With PBE+rVV10L, we obtain for Sr₅Cd₄Al (P4/mmm, No. 123) an enthalpy of formation of -0.28 eV atom⁻¹.
With DFT (PBEsol), we obtain for CsCl-type thallium bromide a cell parameter a of 3.908 Å, a ρ of 7.909 g/cm³ and a ⟨dNN⟩ of 3.384 Å. When it is measured, a = 3.99 Å (CsCl type) and the density is 7.54 g/cm³.
With DFT (PBE), we obtain for MgZrTa₂O₈ (Cm, No. 8) (remark: doubtful) a hole eff. mass (directional harmonic avg.) of 1.513 m_e.
With PET-OMat-S+D3(BJ) (machine-learned potential), we obtain for CdCl2-type nickel chloride (at 3 GPa) (remark: without LO-TO splitting) a maximum zone-center phonon frequency (no LO-TO splitting) of 288 cm^-1.
With DFT (PBE), we obtain for BaLaGaO₄ (I4mm, No. 107) (+3% uniaxial strain along [001], other dimensions held) a calculated Eg^dir of 2.974 eV.
Calculations on In₂AlP₂As (P3m1, No. 156) (at 2 GPa) with HSE06@PBE yield a calculated Eg^dir of 1.709 eV.
With PBE+D3(BJ), we obtain for CdCl2 (P-3m1) (remark: without LO-TO splitting) a maximum zone-center phonon frequency (no LO-TO splitting) of 225 cm^-1.
With DFT-LDA, we obtain for Mg₂PbGeO₄ (Cm, No. 8) (remark: doubtful: the cell isn't fully relaxed) a hole eff. mass (directional harmonic avg.) of 1.260 m_e.
Calculations on antimony pentoxide (P2₁/c, No. 14) with r2SCAN meta-GGA yield a ρ of 6.706 g/cm³, a ⟨dNN⟩ of 1.939 Å, a cell parameter a of 9.793 Å, a b lattice parameter of 4.848 Å, a lattice parameter c of 7.208 Å and a β angle of the conventional unit cell of 110.5 deg. In the lab, Sb2O5 (C2/c) shows a density of 6.7 g/cm³.
With DFT (PBEsol), we obtain for Pt₆Ge₂Si (P6̄, No. 174) a volume of 15.0 Å^3/atom.
Calculations on cubic perovskite potassium nickel trifluoride (Pm3̄m, No. 221) with PBEsol+U (remark: not the ground state) yield a total magnetic moment per atom of 0.40 μ_B/atom.
With PBE0@PBE, we obtain for GaAlO₃ (Imma, No. 74) (at 9 GPa) a calculated Eg of 5.11 eV. When GaAlO3 (alloy, R-3c) is measured, the band gap is 6.45 eV (film, XPS energy-loss onset).
Calculations on MgB₂CrO₆ (R3̄, No. 148) with PBE+U yield an enthalpy of formation of -2.65 eV atom⁻¹.
Calculations on AlB2-type zirconium diboride with optB88-vdW yield a mean density of states in a window of roughly ±0.2 eV centred on EF of 0.100 states/eV per atom.
Calculations on YB6 (Pm-3m) with r2SCAN meta-GGA yield a volume of 9.8 Å^3/atom.
Calculations on ordered NiGe₀.₂₅Si₀.₇₅ (Cmc2₁, No. 36) with DFT (PBE) yield an enthalpy of formation of -0.42 eV atom⁻¹.